Simulation summary

ordered AlP0.5As0.5 (#1) / mBJ / mh* (harmonic average over directions): 0.362 m_e
BeZn2Se2Te (#156), +2.25% biaxial strain in the (10-10) plane / DFT (r2SCAN) / effective mass of electrons: 0.15 m_e
La3LuSc2O9 (#156), -3% biaxial strain in the (0001) plane, other dimensions held / DFT (r2SCAN) / E_strained − E_unstrained: 32.83 meV per atom / mean in-plane stress σ∥ (positive = tensile): -12.77 GPa
WAs (#62) / mBEEF / near-Fermi-level density of states (DOS, window half-width ≈ 0.2 eV): 0.400 states/eV per atom
V5Ge (#189) / MACE-MPA-0 (machine-learned potential) (remark: without LO-TO splitting) / ω_max(Γ): 195 cm^-1
Cs2HgSe2 (#12), on the lattice of Cs2HgPo2 / hybrid DFT (HSE06) (remark: doubtful: a control may not isolate what it is meant to, or may not be quite as described) / theoretical Eg (direct): 2.760 eV [experiment: unstrained Cs2HgSe2 (Pbam): band gap 2.9 eV (powder, diffuse reflectance)]
Mg2NiCu (#225) / DFT-LDA / C44: 75.10 GPa / Poisson's ratio (Voigt–Reuss–Hill average): 0.300
Cs2PbZn2S4 (#12) / DFT (r2SCAN) / mh* (harmonic average over directions): 1.184 m_e / median optical transition energy E_med: 5.677 eV
Mn4C3O (#166) / DFT (r2SCAN) / theoretical band-gap energy: 0.00 eV
Ga2SeS (Cm) / r²SCAN+D3(BJ) / transverse wave speed cT in a polycrystalline solid: 1.947 km/s / Debye temperature from elastic wave velocities: 225.2 K
V5Ga4 (#139), +2.25% biaxial strain in the (001) plane, other dimensions held / DFT (r2SCAN) / near-Fermi-level density of states (DOS, window half-width ≈ 0.2 eV): 0.502 states/eV per atom / mean in-plane stress σ∥ (positive = tensile): 6.261 GPa
UNi2P2 (P4/nmm) / DFT (r2SCAN) / mean atomic volume: 14.4 Å^3/atom
3R-AgAlO2, -1.6% uniaxial strain along [1-100] / DFT (PBEsol) / E_strained − E_unstrained: 2.502 meV per atom / stress along the uniaxial loading direction (positive for tension): -4.470 GPa
LaNiO6Cl (P312) / hybrid DFT (HSE06) (remark: not the ground state) / C44: 58.71 GPa / maximum local spin moment: 1.712 Bohr magnetons / Poisson's ratio (Voigt–Reuss–Hill average): 0.326 / longitudinal sound velocity vl (polycrystalline): 6.645 km/s / transverse wave speed cT in a polycrystalline solid: 3.374 km/s / Debye temperature from elastic wave velocities: 494.9 K
Ru9Pt (P-6m2) / LAK / near-Fermi-level density of states (DOS, window half-width ≈ 0.2 eV): 0.852 states/eV per atom
Sr3Ga2S6 (#139) / hybrid DFT (HSE06) / near-Fermi-level density of states (DOS, window half-width ≈ 0.4 eV): 0.080 states/eV per atom